Calculated properties

Crystal & Space group & System & Method & Remark & Result & measured \\
\hline
GeBi2Te4 & - & ultrathin sheet & HSE06@PBE & - & electron affinity 3.95 eV & - \\
AlInGa4P4As2 & Cm & +1% biaxial strain in the (100) plane & DFT-r2SCAN & - & calculated band gap 1.56 eV & - \\
In2Ge2O5 & P-3m1 & on the lattice of Lu2Ge2O5 & rVV10 & - & calculated smallest direct gap 0.422 eV & - \\
chalcopyrite MgSiN2 & I-42d & +1.5% biaxial strain in the (001) plane & DFT-PBE & without LO-TO splitting & highest zone-center phonon 845 cm-1 & unstrained MgSiN2 (wurtzite-derived orthorhombic, Pna21): highest zone-centre phonon 1026 cm⁻¹ (powder, Raman) \\